Calculated properties

Within DFT-r2SCAN, vanadium nitride (VN) in P-6m2, hexagonal (in the unit cell of TaN) (remark: without LO-TO splitting) is found to have a highest zone-center phonon of 384 cm⁻¹. Within DFT-r2SCAN, ThDy in Pm-3m, cubic (remark: not the ground state; without LO-TO splitting) is found to have a highest zone-center phonon of 105 cm⁻¹. Within DFT-PBEsol, rutile tin dioxide in P42/mnm, tetragonal (ε_biax = +1.2% in the (110) plane) (remark: without LO-TO splitting) is found to have a highest zone-center phonon of 714 cm⁻¹. In the lab, unstrained SnO2 (rutile, P42/mnm) shows a highest zone-centre phonon of 779.2 cm⁻¹ (powder, Raman). Within MACE-MPA-0 (machine-learned potential), MgZn2S2Te in Imm2, orthorhombic (remark: without LO-TO splitting) is found to have a highest zone-center phonon of 313 cm⁻¹. merenskyite (palladium ditelluride) was studied in TPSS (remark: without LO-TO splitting), where its highest zone-center phonon equals 178 cm⁻¹. Within MACE-MPA-0 (machine-learned potential), Sn2Cd4Se3Te3 in Cm (remark: without LO-TO splitting) is found to have a highest zone-center phonon of 141 cm⁻¹. Within DFT-PBEsol, NiCuAl2 in P4/mmm (+3% uniaxial strain along [001], other dimensions held) (remark: without LO-TO splitting) is found to have a highest zone-center phonon of 328 cm⁻¹. SrZn2Si2 in P-3m1, trigonal was studied in PET-OMat-S (machine-learned potential) (remark: without LO-TO splitting), where its highest zone-center phonon equals 270 cm⁻¹. Within DFT-r2SCAN, B1 lanthanum monosulfide (ε_biax = +2% in the (001) plane) (remark: without LO-TO splitting) is found to have a highest zone-center phonon of 262 cm⁻¹. CoPdTe4 in P2/m was studied in PET-OMat-S (machine-learned potential) (remark: without LO-TO splitting), where its highest zone-center phonon equals 232 cm⁻¹. Y3C2Br in P-3m1 was studied in optB88-vdW (remark: without LO-TO splitting), where its highest zone-center phonon equals 534 cm⁻¹. Within DFT (LDA), magnesium chloride (MgCl2) in Pnnm, orthorhombic (remark: without LO-TO splitting) is found to have a highest zone-center phonon of 328 cm⁻¹. Within PET-OMat-S (machine-learned potential), TiSi2C3 in P3m1, trigonal (remark: without LO-TO splitting) is found to have a highest zone-center phonon of 846 cm⁻¹. fluorite-type cobalt disilicide in Fm-3m, cubic (ε_biax = +2% in the (001) plane, all other strains zero) was studied in PET-OMat-S (machine-learned potential) (remark: without LO-TO splitting), where its highest zone-center phonon equals 314 cm⁻¹. AuInSSe in I212121, orthorhombic was studied in MACE-MPA-0 (machine-learned potential) (remark: without LO-TO splitting), where its highest zone-center phonon equals 289 cm⁻¹. alpha-beryllium oxide (ε_biax = -1% in the (0001) plane) was studied in DFT-PBEsol (remark: without LO-TO splitting), where its highest zone-center phonon equals 885 cm⁻¹. In the lab, unstrained BeO (bromellite, P63mc) shows a highest zone-centre phonon of 1097 cm⁻¹ (Raman). Within SevenNet-l3i5 (machine-learned potential), La2PbSnO6 in P4/mmm (remark: without LO-TO splitting) is found to have a highest zone-center phonon of 646 cm⁻¹. Within DFT-r2SCAN, ordered GaP0.25As0.75 in Amm2, orthorhombic (ε_biax = +1.5% in the (001) plane) (remark: without LO-TO splitting) is found to have a highest zone-center phonon of 337 cm⁻¹. Within PBE+D3(BJ), lithium hydroxide (LiOH) in P4/nmm, tetragonal (ε_biax = +2% in the (001) plane, all other strains zero) (remark: without LO-TO splitting) is found to have a highest zone-center phonon of 3773 cm⁻¹. Experimentally, unstrained LiOH (P4/nmm) has a highest zone-centre phonon of 3678 cm⁻¹ (powder, infrared absorption). A two-dimensional (2D) nanosheet of sodium hexachloroniobate (NaNbCl6) (+1.5% in-plane biaxial strain) was studied in PET-OMat-S (machine-learned potential) (remark: without LO-TO splitting), where its highest zone-center phonon equals 385 cm⁻¹. Pb3HfSn2O9 in P4/mmm, tetragonal was studied in SevenNet-l3i5 (machine-learned potential) (remark: without LO-TO splitting), where its highest zone-center phonon equals 716 cm⁻¹. ordered AlAs0.5Sb0.5 in R3m, rhombohedral ([1-100]–[0001] shear strain: +4.5%) was studied in PET-OMat-S+D3(BJ) (machine-learned potential) (remark: without LO-TO splitting), where its highest zone-center phonon equals 364 cm⁻¹. wurtzite Si0.5Ge0.5 (under uniaxial strain of +1% in the [1-100] direction) was studied in DFT-PBE (remark: without LO-TO splitting), where its highest zone-center phonon equals 395 cm⁻¹. When Si0.5Ge0.5 (diamond-type random alloy, Fd-3m) is measured, the highest zone-centre phonon is 490 cm⁻¹ (film, 300 K, Raman scattering). magnesium tin nitride (MgSnN2) in P3m1, trigonal (ε_biax = -3% in the (0001) plane) was studied in MACE-MPA-0+D3(BJ) (machine-learned potential) (remark: without LO-TO splitting), where its highest zone-center phonon equals 669 cm⁻¹.